Calculated properties

PBE+U gives VBiNi2O6 in Cmcm, orthorhombic a largest local spin magnetic moment μ_spin of 1.780 μB.
r2SCAN gives Li2Fe3TeO8 in P63mc a largest local spin magnetic moment μ_spin of 4.034 μB.
PBE gives PrOI in P4/nmm a largest local spin magnetic moment μ_spin of 1.894 μB.
PBE+U gives V2Sr5SbO10 in Cm, monoclinic a largest local spin magnetic moment μ_spin of 1.780 μB.
PBEsol gives HfZr2MoO8 in Pmm2 (remark: doubtful) a largest local spin magnetic moment μ_spin of 1.705 μB.
PBE predicts that AlCr4CuTe8 in F-43m, cubic (uniaxial strain ∥ [110]: -2.4%) has a largest local spin magnetic moment μ_spin of 2.952 μB, a strain-induced change in total energy of 2.660 meV atom⁻¹ and a longitudinal stress in uniaxial tension (+) or compression (−) of -1.318 GPa.
PBE gives manganous oxide in I-4m2, tetragonal a largest local spin magnetic moment μ_spin of 3.905 μB. Measurements on MnO (Fm-3m) find an ordered moment of 4.58 μB (for Mn).
PBEsol predicts that Fe2Ba2OS2F2 in I4/mmm, tetragonal (uniaxial strain ∥ [001]: -2.4%) has a largest local spin magnetic moment μ_spin of 3.292 μB, a strain-induced change in total energy of 2.762 meV atom⁻¹ and a longitudinal stress in uniaxial tension (+) or compression (−) of -1.996 GPa.
r2SCAN predicts that NiFe2F6 in P42/mnm, tetragonal has a largest local spin magnetic moment μ_spin of 3.690 μB.
PBE predicts that AlCoAg2 in P3m1, trigonal (remark: doubtful) has a largest local spin magnetic moment μ_spin of 1.150 μB.
LDA gives brucite-type H2NiO2 (relaxed from C2/m) a largest local spin magnetic moment μ_spin of 1.593 μB. Measurements on H2NiO2 (P-3m1) find an ordered moment of 2 μB (beta, brucite type, powder, for Ni, neutron diffraction).
PBEsol predicts that a freestanding sheet of cobaltous chloride (uniaxially strained by +1.5% along a shortest lattice vector) has a largest local spin magnetic moment μ_spin of 2.465 μB, a strain-induced change in total energy of 0.128 meV atom⁻¹ and a uniaxial stress (tension positive) of 0.168 N/m.
PBE+U predicts that TlV4O10 in C2/m, monoclinic has a largest local spin magnetic moment μ_spin of 0.510 μB.
PBE gives Ga7Cr2La3 in Cmmm, orthorhombic a largest local spin magnetic moment μ_spin of 3.040 μB.
LDA predicts that NbHf2TiO8 in Cmm2, orthorhombic has a largest local spin magnetic moment μ_spin of 0.378 μB.
r2SCAN predicts that BiCr2MoO8 in C2/m, monoclinic has a largest local spin magnetic moment μ_spin of 2.900 μB.
PBE+U gives MnSbO3F in P21/c, monoclinic a largest local spin magnetic moment μ_spin of 4.600 μB.
r2SCAN predicts that EuCd2Sb2 in P-3m1 (at 6 GPa) has a largest local spin magnetic moment μ_spin of 6.862 μB.
PBE+U gives CrGdB3C in Pbam, orthorhombic a largest local spin magnetic moment μ_spin of 6.860 μB.
PBE+U gives NiCaSi2O6 clinopyroxene (uniaxial strain ∥ [001]: -2%) a largest local spin magnetic moment μ_spin of 1.759 μB.
r2SCAN predicts that MnAg6O4 in P63mc, hexagonal has a largest local spin magnetic moment μ_spin of 1.636 μB.
PBEsol predicts that sodium nickel dioxide in P21/c, monoclinic (+3% biaxial strain in (001), no Poisson relaxation) has a largest local spin magnetic moment μ_spin of 0.703 μB, a strain-induced change in total energy of 12.96 meV atom⁻¹ and an average in-plane stress (tensile positive) of 7.038 GPa. Measurements on unstrained NaNiO2 (monoclinic Jahn-Teller distorted layered structure, C2/m) find an ordered moment of 1 μB (powder, for Ni, neutron diffraction).
PBEsol gives rhodochrosite (manganous carbonate) (+2% equibiaxial strain in (10-10)) a largest local spin magnetic moment μ_spin of 4.465 μB, a strain-induced change in total energy of 3.744 meV atom⁻¹ and an average in-plane stress (tensile positive) of 3.142 GPa. In the lab, unstrained MnCO3 (calcite, R-3c) shows an ordered moment of 5 μB (for Mn).
PBE predicts that La5Ni2Al3 in Cmcm has a largest local spin magnetic moment μ_spin of 0.000 μB.